Calculated properties

antiperovskite PbSr<sub>3</sub>O, -1% biaxial strain parallel to (110) by PET-OMAD-S (machine-learned potential) → lowest zone-centre optic mode frequency (negative when imaginary) 69.81 cm⁻¹
AgCaSiGe<sub>2</sub> [I4mm, No. 107] by GGA-PBEsol → ρ(300 K) 27 μΩ·cm
Zn2CdS2Se [P3m1] by HSE → heat of formation -0.6 eV per atom
AgBa<sub>2</sub>N [R3m, No. 160] by r²SCAN-L → mean atomic volume 29 Å3/atom
AlWTa<sub>2</sub> [Fm-3m, No. 225] by MS2 → average DOS within approximately ±0.2 eV of the Fermi level 1.113 states/eV per atom, mean magnitude of the group velocity on the Fermi surface 2.724 10⁵ m/s
V<sub>2</sub>WSiC<sub>4</sub> [P3m1, No. 156] by HSE → average DOS within approximately ±0.2 eV of the Fermi level 0.340 states/eV per atom, G<sub>VRH</sub> 82.82 GPa, VRH Young's modulus 222.6 GPa, elastic constant C<sub>11</sub> 362.0 GPa, elastic constant C<sub>12</sub> 161.5 GPa, elastic constant C<sub>13</sub> 175.1 GPa
Li<sub>2</sub>NaRbTe<sub>2</sub> [P4mm, No. 99] by GGA-PBEsol → lowest zone-centre optic mode frequency (negative when imaginary) 61.00 cm⁻¹, average electronic part of the relative permittivity 4.764, polarization-averaged long-wavelength refractive index 2.183
zircon (ZrSiO<sub>4</sub>) by PET-MAD-S 1.6+D3(BJ) (machine-learned potential) → mean atomic volume 11 Å3/atom [experiment: volume = 10.90 Å³/atom (diffraction)]